First-principles data

| formula | space group | case | functional | result | measured |
|---|---|---|---|---|---|
| tetragonal Hf2Pt2AlSb | P-4m2 | (101)-oriented surface | r2SCAN | surface energy per unit area 1.69 J/m^2 | - |
| tetragonal Al2SnTe | I-42d | - | HSEsol | mean atomic volume 29.6 Å³ per atom | - |
| trigonal Ta2Pd2C | P-3m1 | (0001)-oriented surface | r2SCAN | E_vac − EF 3.97 eV | - |
| monoclinic LaBiW2O9 | C2/c | - | r2SCAN | formation energy -2.48 eV/atom | - |
| BaSc4Ru4 | I4/mmm | - | r2SCAN | mean atomic volume 20.0 Å³ per atom | - |
| zinc-blende beryllium telluride | - | - | DD-RSH-CAM with spin-orbit coupling | calculated difference between the lowest direct and fundamental band gaps (E_dir − Eg) in DD-RSH-CAM 1.77 eV | - |
| NbPtAl | F-43m | temperature: 300, doping: 20 | a constant relaxation time in r²SCAN with spin-orbit coupling | n-type Seebeck coefficient S (CRTA, n = 10²⁰ cm⁻³, T = 300 K) -60 uV/K; Seebeck coefficient at 300 K and a hole concentration of 10²⁰ cm⁻³ in the constant relaxation time approximation 132 uV/K | - |
| rhombohedral Ca2TeSe | R-3m | neutral Se vacancy, Se-rich | r²SCAN+rVV10 | defect formation enthalpy ΔHf 5.25 eV | - |
| monoclinic Ag2BeSiSe4 | Pc | - | r²SCAN+rVV10 | calculated Eg 1.97 eV | - |
| monoclinic NaAgMgSiO4 | Pc | - | r2SCAN | magnetization M 0.00 μB per atom | - |
| Ba2P2S6 | P-3m1 | - | HSE06 | calculated Eg^dir 2.68 eV | Ba2P2S6 (P21/c): band gap = 4.3 eV (powder, 295 K, UV-vis diffuse reflectance) |
| orthorhombic K2Na2TlHg2VS8 | P222 | - | r²SCAN+rVV10 | volumetric mass density 4.16 g/cm^3; E_coh per atom 3.20 eV/atom | - |
| monoclinic OsSi2P4 | Pc | - | r2SCAN | electronic dielectric permittivity εel (r2SCAN meta-GGA) 13.69 | - |
| orthorhombic Ba4Cu5Ag | Amm2 | - | r2SCAN | volumetric mass density 5.40 g/cm^3; ΔE vs. competing phases 54 meV per atom; E_coh per atom 3.07 eV/atom; Fermi-level density of states 0.65 per eV per atom | - |
| BaSrTa2O7 | Immm | - | HSE06 | calculated Eg^dir 4.21 eV; calculated E_gap with SO coupling 3.74 eV | - |
| cubic Ga2Si2O5 | Fm-3m | - | HSE06 | calculated Eg 3.42 eV | - |